First-principles data

crystal; space group; case; observed; theory; remark; result
Fe3CoIr3In; Pmmm; -; -; GGA-PBEsol; -; average distance d_avg from Co to the 8 nearest atoms 2.579 Å
PbI2; P42/mnm; (001) surface, 4.7 Å film; bulk PbI2 (P-3m1): band gap 2.4 eV (approximate); HSE06@PBE; -; calculated Eg (direct) 3.287 eV
Fe3Sn; P63/mmc; Pb substituting for Sn, 25% Pb; -; GGA-PBEsol; -; "N(E) within ~0.4 eV of EF 0.735 states/eV per atom; spin polarization P close to the Fermi level -17.38 %; net spin magnetisation per cell 26.76 μB; highest spin magnetic moment among all atomic sites 2.250 μB"
Ti; P6/mmm; (0001) surface, 4.7 Å slab; Ti (phase not stated): mean surface energy 1.7 J/m² (high temperature, printed temperature unit doubtful); GGA-PBEsol; doubtful: it includes the strain energy of another functional's geometry; surface energy γ 2.68 J/m²
Sc5InN6; C2/m; (100) surface, 14.4 Å slab; -; GGA-PBE; -; ionization potential (IP) 3.47 eV
LiBr; -; slab model of the (001) surface, ca. 14 Å thick, outermost lithium exchanged for silver; -; GGA-PBEsol; -; ionization potential (IP) 4.92 eV
ordered Ta0.25Nb0.75O2; C2/m; -; -; r²SCAN; doubtful: it includes the strain energy of another functional's geometry; enthalpy of formation -2.70 eV atom⁻¹
Zr2GeSiO8; I-4; neutral O vacancy (next to 1 Ge), 24-atom cell; -; GGA-PBE; -; largest displacement magnitude among host-lattice atoms 0.366 Å
BP; -; slab model of the (110) surface, ca. 8 Å thick, outermost phosphorus exchanged for nitrogen; -; PBE+D3; -; calculated VBM–CBM gap 0.48 eV
ordered Ga0.8Al0.2P0.4Sb0.6; P1; -; -; GGA-PBE; -; volume per atom 26.0 Å³ per atom
orthorhombic tridymite (SiO2); C222_1; -; SiO2 (P42/mnm): optical gap 8.75 eV (single crystal, 290 K, optical absorption threshold); HSE06@PBE; -; calculated Eg (direct) 7.361 eV
Rb8SeS3; Pm-3m; -; -; GGA-PBE; -; volume per atom 41.1 Å³ per atom
Sb2Se3; Pnma; free-standing 2D crystal, 2-layer; Sb2Se3 (orthorhombic, Pbnm setting, Pnma): ionisation energy 5.13 eV ((100) face, XPS valence band edge and secondary electron cut-off); HSE06@PBE; -; ionization potential (IP) 5.25 eV
SrCl2; Pnnm; -; SrCl2 (Fm-3m): band gap 7.5 eV (Cl K and L2); r2SCAN+D3(BJ)-ATM; -; calculated VBM–CBM gap 6.08 eV
SbScSeTe2; R3m; free-standing 2D crystal, 1-layer; -; LDA; -; enthalpy of formation -0.73 eV atom⁻¹
ordered Cs0.5Rb0.5YCdN2; P222; -; -; optB88-vdW; -; volume per atom 25.1 Å³ per atom